DFT results

DFT (PBEsol) gives SiC (space group P-4m2) a V/N of 10.5 Å³ per atom. Measurements on SiC (27-layer polytype, R3m) find a volume of 10.34 Å³/atom (diffraction).
r²SCAN+rVV10 gives orthorhombic Ge1 O2 (space group #33) (+0.5% [100] uniaxial strain) a V/N of 14.7 Å³ per atom. Measurements on unstrained Ge1 O2 (P42/mnm) find a volume of 9.20 Å³/atom (diffraction).